DFT-r2SCAN predicts that La4MgFe (Immm) has an average volume per atom of 31 Å³/atom.
r²SCAN+rVV10 predicts that C₅H₁₂CuIN₂S (#2) has an average volume per atom of 11 Å³/atom. In experiments on it, the volume is 11.63 Å³/atom (293 K, diffraction).
DFT-r2SCAN gives LaSc4Au5 (P4/mmm) an average volume per atom of 21 Å³/atom.
DFT-r2SCAN gives Hf₅Co₄ (#12) an average volume per atom of 17 Å³/atom.
DFT-r2SCAN predicts that V₂Rh₃Ir₃ (#47) has an average volume per atom of 14 Å³/atom.
DFT-r2SCAN gives Ag2CuP2O7 (C2/c) an average volume per atom of 13 Å³/atom.
r²SCAN+rVV10 gives CsLaFeS₃ (#11) an average volume per atom of 30 Å³/atom.
DFT-r2SCAN gives La₃Zn₃Ga₈ (#12) an average volume per atom of 20 Å³/atom.
DFT-r2SCAN gives Ta₂Ru₅P (#55) an average volume per atom of 14 Å³/atom.
DFT-r2SCAN predicts that SrCaZnP₂ (#36) has an average volume per atom of 24 Å³/atom.
DFT-r2SCAN predicts that Nb₈RhSi₂Sb₄ (#121) has an average volume per atom of 18 Å³/atom.
DFT-r2SCAN predicts that Sr5GaSi2 (I4/mcm) has an average volume per atom of 34 Å³/atom.